{"formula": "Li2VSbO6", "sg": "P4/m", "xc": "DFT-PBE", "theoretical lowest direct band-gap energy E_dir [eV]": 1.254}
{"formula": "ordered Mg0.5Zn0.5O", "sg": "P-6m2", "xc": "hybrid DFT (HSE06)", "theoretical lowest direct band-gap energy E_dir [eV]": 3.779, "experimental value": "Mg0.5Zn0.5O (alloy, P63mc): band gap = 4.5 eV (film)"}
{"formula": "ZrPtS2Se2", "case": "two-dimensional (2D) nanosheet", "xc": "GFN1-xTB (tight binding)", "theoretical lowest direct band-gap energy E_dir [eV]": 0.839}
{"formula": "In2S2Se", "sg": "Cc", "case": "biaxial ε∥ = -4.5%, (001) plane", "xc": "DFT-PBEsol", "remark": "doubtful: the gap is so narrow that the bands may be crossed or inverted", "theoretical lowest direct band-gap energy E_dir [eV]": 0.220}
{"formula": "ordered Hf0.5Zr0.5Cl4", "sg": "P-1", "case": "biaxial ε∥ = -3.6%, (100) plane", "xc": "HSE06@PBE", "theoretical lowest direct band-gap energy E_dir [eV]": 5.113}
{"formula": "GeSi2O6", "sg": "C2", "xc": "HSE06@PBE", "theoretical lowest direct band-gap energy E_dir [eV]": 7.034}
{"formula": "Ga2AlBAs4", "sg": "Cm", "xc": "B3LYP", "theoretical lowest direct band-gap energy E_dir [eV]": 1.913}
{"formula": "ordered Ge0.5Si0.5O2", "sg": "Imm2", "case": "at 7.5 GPa", "xc": "HSE06@PBE", "theoretical lowest direct band-gap energy E_dir [eV]": 6.261}
{"formula": "HfSnS3Se", "sg": "P3m1", "case": "using the TiSnS3Se cell parameters", "xc": "vdW-DF2", "theoretical lowest direct band-gap energy E_dir [eV]": 1.119}
{"formula": "SbSeI", "sg": "Pnma", "xc": "PBE0@PBE", "theoretical lowest direct band-gap energy E_dir [eV]": 2.609}
{"formula": "tetragonal PbTiO3", "sg": "P4mm", "case": "+2.4% biaxial strain in the (100) plane, other dimensions held", "xc": "DFT-PBE", "theoretical lowest direct band-gap energy E_dir [eV]": 2.855}
{"formula": "ordered GaSe0.5S0.5", "sg": "P-6m2", "xc": "HSE06@PBE", "theoretical lowest direct band-gap energy E_dir [eV]": 1.880}